Computed values

We ran rVV10 on CuAlSe2 [Pm] (at 0.5 GPa) and found that its average volume per atom is 21 A^3/atom. Experimentally, CuAlSe2 (I-42d) at ambient pressure has a volume of 21.54 Å³/atom (diffraction).

We ran PBEsol+SOC on Cs2AuBr [Fm-3m] and found that its computed min. direct gap is 2.952 eV.

When CdHgMn2Te4 [P3m1] is calculated with HSE (remark: not the ground state), the computed bandgap is 1.0 eV.

We ran rMGGAC on SrPbTe2 [R-3m] (constrained to the SrCaTe2 lattice) and found that its computed min. direct gap is 2.336 eV.

When MgIr2Al3 [P4/mmm] is calculated with GGA-PBEsol, the density of states within about 0.2 eV of the Fermi energy is 0.296 states/eV per atom, the unscreened plasma energy averaged over polarisation directions is 5.343 eV, the basal-plane Drude plasma energy ħω_p is 4.934 eV, the intraband plasma frequency ω_p (E ∥ c) is 6.078 eV, the direction-averaged ρλ is 13.66 10⁻¹⁶ Ω m² and the in-plane ρλ product is 15.35 10⁻¹⁶ Ω m².

We ran rVV10 on In3Ga5Se5S3 [P3m1] (+1.5% biaxial strain in the (0001) plane, other dimensions held) and found that its lowest optical phonon frequency at Γ (imaginary shown as negative) is 12.34 cm-1.

We ran GGA-PBEsol on ZnGa2Te4 [P-42m] (on the lattice of ZnAl2Te4) (remark: doubtful) and found that its direction-averaged optical dielectric constant is 11.31 and its direction-averaged n(0) is 3.364.

We ran HISS on HfZr2Pd [P4/mmm] and found that its lowest optical phonon frequency at Γ (imaginary shown as negative) is 89.90 cm-1.

We ran HSEsol on NbTi3C2 [Pm] and found that its density of states within about 0.2 eV of the Fermi energy is 0.501 states/eV per atom.

When MgMoSe4 [C2/c] is calculated with SCAN+rVV10, the density of states within about 0.4 eV of the Fermi energy is 0.339 states/eV per atom.

When CsNaCd2Sb2 [P-3m1] is calculated with HSE, the stiffness matrix element C33 is 24.34 GPa, the stiffness matrix element C44 is 12.10 GPa, the isotropic Poisson ratio (VRH) is 0.248, the polycrystalline longitudinal sound velocity is 2.933 km/s, the aggregate shear-wave velocity V_S is 1.699 km/s and the Debye characteristic temperature from elastic data is 174.9 K.

We ran SevenNet-l3i5 (machine-learned potential) on Y6N3S2O [C2/m] (remark: without LO-TO splitting) and found that its highest optical phonon frequency at Γ is 407 cm-1.

We ran revPBE0 on InAl2N3 [I-4m2] (+0.5% biaxial strain in the (001) plane) and found that its computed bandgap is 3.7 eV.

When Al7InO12 [Pm] is calculated with LDA, the computed bandgap is 2.6 eV.

When InGa2Al3Sb6 [P3m1] (ε_biax = -1% in the (11-20) plane) is calculated with PET-MAD-S 1.6+D3(BJ) (machine-learned potential), the average volume per atom is 29 A^3/atom.

When Ca3Nb2O8 [C2/m] is calculated with GGA-PBEsol, the Γ-point frequency of the computational cell's topmost phonon branch is 874.8 cm-1.

When Na2SnF6 [P-31m] is calculated with SG4 (remark: doubtful: it includes the strain energy of another functional's geometry), the E_form is -2.6 eV per atom.

We ran PET-MAD-S 1.6 (machine-learned potential) on Mo2RhAl9 [P312] and found that its E_form is -0.3 eV per atom.

When gallium orthophosphate [Cmcm] (constrained to the GaVO4 lattice) is calculated with HSE06+BSE, the refractive index at 589 nm including excitonic effects is 1.825. In the lab, unstrained GaPO4 (quartz type, P3121) shows a refractive index of 1.603 (at 589 nm).

When HfTa3P4 [Pm-3m] is calculated with GGA-PBEsol (remark: doubtful), the density of states within about 0.2 eV of the Fermi energy is 0.690 states/eV per atom.

We ran r²SCAN on Ca2AuCuP2 [P-6m2] (+0.5% biaxial strain in the (10-10) plane) (remark: without LO-TO splitting) and found that its highest optical phonon frequency at Γ is 286 cm-1.

We ran r2SCANh on Cd2Zn3O5 [R3m] and found that its computed bandgap is 0.9 eV. Experiment gives Cd0.4Zn0.6O (alloy, wurtzite, P63mc) an optical gap of 2.95 eV (direct, electrodeposited polycrystalline film, optical transmission).

We ran PET-OMat-S (machine-learned potential) on RbZn4P2As [P4/mmm] and found that its stiffness matrix element C44 is 8.65 GPa, its isotropic Poisson ratio (VRH) is 0.293, its polycrystalline longitudinal sound velocity is 3.682 km/s, its aggregate shear-wave velocity V_S is 1.993 km/s and its Debye characteristic temperature from elastic data is 235.6 K.

When YHOSe [P21/m] (ε_biax = -3% in the (001) plane) is calculated with r²SCAN (remark: without LO-TO splitting), the highest optical phonon frequency at Γ is 3652 cm-1.